r2SCAN+D3(BJ) run on C10H4N2S2 in P-1, external pressure of 2 GPa finished: volume = 11.1 Å³/atom; vs experiment: C10H4N2S2 (P-1) at ambient pressure: volume 12.78 Å³/atom (173 K, diffraction)
DFT (r2SCAN) run on HfTi2SiO8 in Pmmn, on the lattice of HfSn2SiO8 finished: lowest photon energy hν with α ≥ 10 μm⁻¹ = 2.901 eV, R at 589 nm = 20.18 %, index of refraction at 589 nm = 2.631, extinction coefficient at 589 nm = 0.001, index of refraction at 193 nm = 2.313, extinction coefficient at 193 nm = 1.079
DFT (r2SCAN) run on Cr3Sn in Pm-3n finished: volume = 13.4 Å³/atom
sX-LDA run on C5H7Br2N5 in Pnma, at the lattice parameters of C5H7Cl2N5 finished: calculated lowest direct bandgap = 3.304 eV
HSE12s+SOC run on SrIrNi in Imma finished: near-Fermi-level density of states (DOS, window half-width ≈ 0.2 eV) = 0.456 states/eV per atom
rev-vdW-DF2 run on Cl in I-43m finished: volume = 45.4 Å³/atom; vs experiment: Cl (Cmce): volume 28.86 Å³/atom (113 K, diffraction)
vdW-DF-cx run on RuOCl2 in Immm, at 6 GPa finished: near-Fermi-level density of states (DOS, window half-width ≈ 0.2 eV) = 0.244 states/eV per atom, ⟨v_F⟩ = 7.188 10⁵ m/s
BLYP run on RuCo2IrRh2Al6 in Pmm2 finished: near-Fermi-level density of states (DOS, window half-width ≈ 0.4 eV) = 0.292 states/eV per atom
PET-OMat-S (machine-learned potential) run on Ta2As2P in Cm finished: lowest optical phonon frequency at Γ (imaginary shown as negative) = 79.26 cm⁻¹
BEEF-vdW run on Mo3Te4 in R-3 finished: calculated electronic band gap = 0.00 eV; vs experiment: band gap 0 eV (hR15, a metal, no gap)
DFT (r2SCAN) run on Ir3NiGa2 in P-3m1 finished: formation energy from the elements = -0.31 eV atom⁻¹
DFT (r2SCAN) run on ordered Ag3Al0.5Ga1.5 in Cm finished: volume = 16.9 Å³/atom
DFT (r2SCAN) run on Ga2CrTeO8 in Cmmm, +1.2% equibiaxial strain in (001) finished: lattice parameter along the a axis = 6.359 Å, b = 6.603 Å, cell length c = 5.948 Å, mass per unit volume = 5.945 g/cm^3, average nearest-neighbor distance ⟨d_NN⟩ = 1.920 Å, shortest bond length from Ga to its first coordination sphere = 1.950 Å
HSE06+D3(BJ) run on HfZrS3Se in Pm finished: volume = 21.8 Å³/atom
r2SCAN+D3(BJ)-ATM run on ilmenite CdSnO3, uniaxial strain ε = +2.4% along [1-100] finished: effective mass of electrons = 0.20 m_0
SevenNet-0 (machine-learned potential) run on BaMnP in P4/nmm finished: formation energy from the elements = -0.66 eV atom⁻¹